Compound, Symmetry, System, experimental value, Theory, Remark, Result
Zr3Ti4PdSi8, "Pm, no. 6", -, -, LDA, -, density of states within about 0.4 eV of the Fermi level 0.543 states/eV per atom
AcN, "P63mc, no. 186", -, -, r2SCAN, -, density of states within about 0.4 eV of the Fermi level 0.049 states/eV per atom
CaCuP, "P63/mmc, no. 194", "Si dopant on a P site, on 1 of 8 sublattice sites", -, LDA, -, density of states within about 0.4 eV of the Fermi level 0.157 states/eV per atom
HfTeSe, P3m1, -, -, PBE+D3(BJ), -, density of states within about 0.4 eV of the Fermi level 0.224 states/eV per atom
V2MnFe, "P4/mmm, no. 123", -, -, PBEsol, -, density of states within about 0.4 eV of the Fermi level 0.922 states/eV per atom; spin polarisation near the Fermi level 29.30 %; largest spin moment on one atom 0.846 μB
VZn3, Pm-3m, -, -, r2SCAN, -, density of states within about 0.4 eV of the Fermi level 0.491 states/eV per atom
IrCu2, "P-3m1, no. 164", -1.5% biaxial strain in the (0001) plane ({111} of the parent cubic lattice), -, PW91, -, density of states within about 0.4 eV of the Fermi level 0.668 states/eV per atom
SrRuO3, "Cmcm, no. 63", "neutral missing Ru atom, 30 atoms per supercell", -, r2SCAN, -, density of states within about 0.4 eV of the Fermi level 0.650 states/eV per atom
NbWS2Se2, "P-6m2, no. 187", "vanadium dopant on a Nb site, on 1 of 4 sublattice sites", -, PBE+D3(BJ), -, density of states within about 0.4 eV of the Fermi level 0.360 states/eV per atom; spin polarisation near the Fermi level -4.32 %; net spin moment of the cell 2.07 μB; largest spin moment on one atom 0.886 μB
CrHf2CN2, P3m1, -, -, r2SCAN, -, density of states within about 0.4 eV of the Fermi level 0.161 states/eV per atom; spin polarisation near the Fermi level -55.54 %; largest spin moment on one atom 2.014 μB
face-centered cubic Ir, -, -, "Ir (Fm-3m): product of resistivity and mean free path = 3.8 10⁻¹⁶ Ω m² (film, 295 K, by Fuchs' model, Fuchs-Sondheimer fit of resistivity against thickness)", revPBE, -, "density of states within about 0.4 eV of the Fermi level 1.017 states/eV per atom; Drude plasma energy (mean over directions) 10.36 eV; resistivity times mean free path, ρλ (mean over directions) 3.744 10⁻¹⁶ Ω m²"
GeSi8C3, Cm, "neutral Ge-on-C antisite (site 1 of 3), 36-atom cell", -, PBE, -, density of states within about 0.4 eV of the Fermi level 0.105 states/eV per atom
NbZrCN, "P4/mmm, no. 123", "neutral native C interstitial, 32 atoms per supercell", -, TPSS, -, density of states within about 0.4 eV of the Fermi level 0.332 states/eV per atom
ordered TiTa0.5Nb0.5Ru2, "P4/mmm, no. 123", "neutral Ru-on-Ti antisite (site 2 of 2), 32 atoms per supercell", -, r2SCAN, -, density of states within about 0.4 eV of the Fermi level 0.649 states/eV per atom
TaWMoP3, "Amm2, no. 38", "neutral W-on-Ta antisite, 30 atoms per supercell", -, vdW-DF-cx, -, density of states within about 0.4 eV of the Fermi level 0.408 states/eV per atom
Hf2CN, "R-3m, no. 166", "Ti dopant on a Hf site, 7.14% Ti doping", -, rSCAN, -, density of states within about 0.4 eV of the Fermi level 0.219 states/eV per atom
FeNiB2, "Amm2, no. 38", "neutral missing Fe atom, 24 atoms per supercell", -, r2SCAN, -, density of states within about 0.4 eV of the Fermi level 0.312 states/eV per atom; spin polarisation near the Fermi level 3.63 %; net spin moment of the cell 6.752 μB; largest spin moment on one atom 1.514 μB
Hf8C5, "R-3m, no. 166", -, -, PBE, -, density of states within about 0.4 eV of the Fermi level 0.385 states/eV per atom
delta′-Ti2N, -, -, -, LDA, -, density of states within about 0.4 eV of the Fermi level 0.496 states/eV per atom
Ti2CN, "R-3m, no. 166", "neutral missing C atom, 28 atoms per supercell", -, LDA, -, density of states within about 0.4 eV of the Fermi level 0.309 states/eV per atom
La4BiSb, "I4mm, no. 107", "neutral missing Bi atom, 30 atoms per supercell", -, PBEsol, -, density of states within about 0.4 eV of the Fermi level 1.325 states/eV per atom
TaNbVN3, "P-6, no. 174", -, -, PBE, doubtful, density of states within about 0.4 eV of the Fermi level 0.204 states/eV per atom
WMo3N4, Cm, -, -, optB88-vdW, -, density of states within about 0.4 eV of the Fermi level 0.378 states/eV per atom
Co2Al5, C2/m, -, -, PBEsol, -, density of states within about 0.4 eV of the Fermi level 0.415 states/eV per atom
WTaTe4, "P-6m2, no. 187", "neutral O interstitial, 24 atoms per supercell", -, r2SCAN+rVV10, -, density of states within about 0.4 eV of the Fermi level 0.393 states/eV per atom
PtPdSi2, "P21/m, no. 11", "Ge dopant on a Si site (site 1 of 2), 12.5% Ge doping", -, rSCAN, -, density of states within about 0.4 eV of the Fermi level 0.245 states/eV per atom
NbSeS, "P-1, no. 2", -, -, vdW-DF-C09, doubtful, density of states within about 0.4 eV of the Fermi level 0.687 states/eV per atom
Ta2NbC3, "I4/mmm, no. 139", -, -, LDA, -, density of states within about 0.4 eV of the Fermi level 0.306 states/eV per atom
ZrTi2Ga4, "I4/mmm, no. 139", "Nb dopant on a Zr site, on 1 of 4 sublattice sites", -, PBEsol, -, density of states within about 0.4 eV of the Fermi level 0.637 states/eV per atom
Fe2P, P-62m, -, -, WC, doubtful, density of states within about 0.4 eV of the Fermi level 1.001 states/eV per atom; spin polarisation near the Fermi level -34.65 %
Ta5NbN6, "Pm, no. 6", -, -, PBEsol, -, density of states within about 0.4 eV of the Fermi level 0.113 states/eV per atom
Ni3Cu2Ag3Sn4, P2/m, -, -, PBE, -, density of states within about 0.4 eV of the Fermi level 0.417 states/eV per atom